First-principles data

When Pt₃In₄ [R3̄m] is calculated with r2SCAN, the shear modulus G is 21 GPa and the Young's modulus E is 59 GPa. We ran r2SCAN on Ti3SnC [Pm-3m] and found that its maximum local magnetic moment is 0.42 μ_B, its magnetization is 0.00 T, its Fermi-level spin polarization magnitude is 0.00 % and its ferromagnetic stabilization energy relative to the lowest competing magnetic order is -14 meV per magnetic atom. We ran r2SCAN on ZrNbH₄ [P4/mmm] and found that its shear modulus G is 39 GPa and its Young's modulus E is 107 GPa. We ran r2SCAN+rVV10 on chalcopyrite-type ZnSiP₂ (110) and found that its surface energy σ is 1.12 J m-2. We ran HSE06 on rhombohedral CuFeO₂ and found that its frequency of the most intense Raman mode above 50 cm⁻¹ calculated with HSE06 is 697 1/cm, its HSE06 differential Raman cross section per unit volume of the most intense peak above 50 cm⁻¹ is 984.4 10⁻⁹ per cm and steradian, its HSE06 differential Raman cross section per unit volume summed over all non-LO lines above 50 cm⁻¹ is 1284.1 10⁻⁹ per cm and steradian, its fraction of the total integrated Raman intensity in the strongest peak (HSE06) is 77 % and its ω_max(Γ) in HSE06 without LO-TO splitting is 697 1/cm. Experiment gives CuFeO2 (R-3m) a highest zone-centre phonon of 692 cm⁻¹ (delafossite 3R rhombohedral, single crystal, 300 K, polarized micro-Raman). We ran r2SCAN on cubic BaMoO₃ and found that its magnetic moment is 0.00 Bohr magnetons per atom. When Ag2SnF7 [C2/c] is calculated with r2SCAN+rVV10, the shear modulus G is 25 GPa and the Young's modulus E is 65 GPa. We ran HSE06 on CaO [Pm3̄m] and found that its calculated smallest direct gap is 4.83 eV. As measured, CaO (phase not stated) has a smallest direct gap of 6.88 eV (2 K, at X). When w-BN [P6₃mc] is calculated with a photovoltaic cell's simulation (drift-diffusion, with HSE06's gap and AMSET on r2SCAN's bands), the ηPV (405 nm laser illumination) is 0.00 %. When KLi₂Sb [Fm3̄m] is calculated with diffusion Monte Carlo on cohesion (with LDA's fixed nodes, against r2SCAN+rVV10), the DMC correction to the cohesive energy is -0.06 eV per atom. We ran r2SCAN on Sr(OH)Cl [P6₃mc] and found that its magnetic moment is 0.00 Bohr magnetons per atom. When LaPd₂GeSb (102) [P4/nmm] is calculated with r2SCAN, the surface energy σ is 1.04 J m-2. We ran r2SCAN on In2Se2S [I41md] and found that its V/N is 34.0 Å3/atom. We ran r2SCAN on Fe₂TcAl (111) [Fm3̄m] and found that its surface energy σ is 2.51 J m-2. When Mn₂FeGa₃ (100) [P4/mmm] is calculated with r2SCAN, the WF is 4.04 eV. When Ba₆N₃Br₂Cl [P3̄m1] is calculated with r2SCAN+rVV10, the calculated density is 5.19 g/cm³, the energy above the lowest-energy combination of other phases is 0 meV atom⁻¹ and the energy of cohesion is 4.22 eV per atom.